HSE06 gives SnSSe (R3m, #160) a computed largest spacing between adjacent energy levels near the Fermi level of 1.354 eV and a computed energy gap between occupied and unoccupied states of 1.354 eV. In experiments on SnSSe (alloy, P-3m1), the band gap is 1.59 eV (nanostructure, diffuse reflectance).

HSE12 predicts that a substitutional platinum impurity at the nickel site (site 2 of 2) in kagome-staircase Ni3V2O8 (1 out of 6) (remark: doubtful: the cell isn't fully relaxed) has a computed largest spacing between adjacent energy levels near the Fermi level of 2.419 eV, a computed energy gap between occupied and unoccupied states of 2.419 eV, a cell spin magnetic moment of 10 μ_B and a maximum local spin moment of 1.764 μ_B. Measurements on undoped Ni3V2O8 (Kagome staircase, Cmce) find a band gap of 2.29 eV (single crystal, 300 K, optical absorption).

PBEsol gives TlZnCl3 (Cc, #9) a computed largest spacing between adjacent energy levels near the Fermi level of 4.078 eV and a computed energy gap between occupied and unoccupied states of 4.078 eV.

HSE06 gives Ge substituting for Bi in ScPb2BiO6 (P21/c) (1 in 4) a computed largest spacing between adjacent energy levels near the Fermi level of 2.081 eV and a computed energy gap between occupied and unoccupied states of 0.000 eV.

HSE06 predicts that a substitutional bismuth impurity at the tungsten site in WO3 (P-42_1m, #113) (25% Bi-doped) has a computed largest spacing between adjacent energy levels near the Fermi level of 0.822 eV, a computed energy gap between occupied and unoccupied states of 0.000 eV and a maximum local spin moment of 0.216 μ_B. Experimentally, undoped WO3 (P21/c) has a band gap of 2.7 eV (indirect).

r2SCAN+D3(BJ) predicts that a neutral lithium interstitial in ordered Cs1.5Na1.5As (R-3m, #166) (32 atoms/cell) has a computed largest spacing between adjacent energy levels near the Fermi level of 0.610 eV and a computed energy gap between occupied and unoccupied states of 0.000 eV.

PBE0 predicts that a substitutional zinc impurity at the magnesium site (4-fold site) in Mg3Nb6O11 (P-3m1, #164) (1 out of 6) has a computed largest spacing between adjacent energy levels near the Fermi level of 1.959 eV and a computed energy gap between occupied and unoccupied states of 1.959 eV.

HSE06 gives a neutral oxygen interstitial in RbZn4P3 (R-3m, #166) (32 atoms/cell) a computed largest spacing between adjacent energy levels near the Fermi level of 1.269 eV and a computed energy gap between occupied and unoccupied states of 1.269 eV.